C54 TiSi2 [Fddd], (001) surface, 10.6 Å film | PBEsol | work function: 3.78 eV; vs measured: TiSi2 (Fddd): work function = 4.1 eV
ZrSi2 [Cmcm], (001) surface, 3.7 Å film | PBE | work function: 4.18 eV; vs measured: ZrSi2 (Cmcm): work function = 3.8 eV (298 K)
SnSi₃CGe₃ [Cm, no. 8], (010) face, 9.5 Å film | rev-vdW-DF2 | work function: 4.39 eV
hexagonal-diamond Ge [P63/mmc], (0001) surface, 16.8 Å film, hydrogen-capped | PBEsol | work function: 4.15 eV
In [I4/mmm, no. 139], (100) face, 11.5 Å film | r2SCAN | work function: 3.95 eV; vs measured: In (I4/mmm): work function = 4.1 eV
Cu₃KS₂ [C2/m, no. 12], (100) face, 6.6 Å film | PBEsol | work function: 3.36 eV
TiSiGe [F222, no. 22], (110) face, 8.5 Å film | vdW-DF-cx | work function: 3.85 eV
W₆Ta [C2/m, no. 12], (001) face, 7.0 Å film | r2SCAN | work function: 4.05 eV
MnP-type PdGe, (001) face, 6.3 Å film | LDA | work function: 4.66 eV
Cu [Fm-3m], (001) surface, 9.1 Å film | PBEsol+D3(BJ) | work function: 4.28 eV; vs measured: work function = 4.59 eV (fcc, single crystal, (001) face)
ScGe₂SbSe₅, Sn-on-Sb substitution (SnSb) in a sheet, 1 in 4 | BLYP (remark: doubtful) | work function: 6.15 eV
ReMoS₄, 2D sheet | PBE | work function: 4.50 eV
YS, film with its surfaces parallel to the (001) planes, about 11 Å thick | PBEsol | work function: 2.46 eV
NbS₂ [P6₃/mmc, no. 194], 2D sheet, 2 layers | PBE+D3(BJ) | work function: 6.12 eV
HfCr2 [P63/mmc], (10-10) surface, 4.3 Å film | r2SCAN | work function: 3.56 eV
IrMn₃ [P6₃/mmc, no. 194], (0001) face, 5.9 Å film | PBE (remark: doubtful) | work function: 4.84 eV
Fe [Fm3̄m, no. 225], (001) face, 13.6 Å film | PBEsol (remark: doubtful) | work function: 5.05 eV; vs measured: Fe (Im-3m): work function = 4.67 eV ((001) face)
HfCo₂Si₂ [I4/mmm, no. 139], (100) face, 3.7 Å film | PBE | work function: 4.68 eV
Ga3As2Sb [Imm2], (010) surface, 6.2 Å film | revPBE | work function: 4.42 eV
Al [Fm-3m], (001) surface, 10.1 Å film | r2SCAN | work function: 4.41 eV; vs measured: work function = 4.41 eV (fcc, (001) face)
Rh, film with its surfaces parallel to the (111) planes, about 11 Å thick | r2SCAN | work function: 5.14 eV
Ti₂HfC₃ [P3̄m1, no. 164], (101̄0) face, 5.5 Å film | revPBE | work function: 3.70 eV
Mo₂Fe [P3̄m1, no. 164], (112̄0) face, 10.9 Å film | PW91 | work function: 4.31 eV
CsTaTe3 [P63/mmc], (10-10) surface, 13.8 Å film | WC | work function: 3.60 eV